Simulation summary

O12RaSr2Y6 (No. 174)
functional: HSE06
computed Eg (direct): 4.49 eV
bandgap calculated with spin–orbit coupling (SOC): 4.50 eV
computed minimum direct band gap with spin-orbit coupling: 4.50 eV

C23H45N3O3 (No. 1)
functional: r²SCAN+rVV10
computed Eg (direct): 5.41 eV

Ag2NiMn2S6 (C2/m)
functional: HSE06
computed Eg (direct): 1.16 eV

AgF6MgTl (No. 102)
functional: r2SCAN
computed Eg (direct): 0.99 eV
bandgap calculated with spin–orbit coupling (SOC): 0.75 eV

Cl2FGeTl (No. 11)
functional: r²SCAN+rVV10
computed Eg (direct): 3.52 eV
bandgap calculated with spin–orbit coupling (SOC): 3.34 eV

O3PSTl3 (No. 173)
functional: HSE06
computed Eg (direct): 3.26 eV
bandgap calculated with spin–orbit coupling (SOC): 2.92 eV
computed minimum direct band gap with spin-orbit coupling: 3.08 eV

K2TlPu3O12 (R-3m)
functional: HSE06
computed Eg (direct): 2.11 eV

AcLaRb2Se4 (No. 10)
functional: HSE06
computed Eg (direct): 3.13 eV
bandgap calculated with spin–orbit coupling (SOC): 2.95 eV
computed minimum direct band gap with spin-orbit coupling: 2.97 eV

CoLi2O8S2 (No. 14)
functional: HSE06
computed Eg (direct): 5.00 eV

polar orthorhombic O2Zr
functional: GW (G₀W₀@r²SCAN)
computed Eg (direct): 5.97 eV
QP weight at the VBM: 0.76
Z factor at the conduction band edge: 0.81
bandgap calculated with spin–orbit coupling (SOC): 5.80 eV
computed minimum direct band gap with spin-orbit coupling: 5.97 eV
expt.: O2Zr (monoclinic, P21/c): smallest direct gap 5.3 eV (electron energy loss spectroscopy); O2Zr (phase not stated): band gap 5.8 eV (gate oxide)

CsN2Ta (No. 122)
functional: HSE06
computed Eg (direct): 3.26 eV
bandgap calculated with spin–orbit coupling (SOC): 3.14 eV
computed minimum direct band gap with spin-orbit coupling: 3.19 eV
expt.: CsN2Ta (Fd-3m): band gap 2.2 eV (powder, diffuse reflectance)

NaRb2S4U (No. 10)
functional: r²SCAN+rVV10
computed Eg (direct): 1.13 eV
bandgap calculated with spin–orbit coupling (SOC): 0.82 eV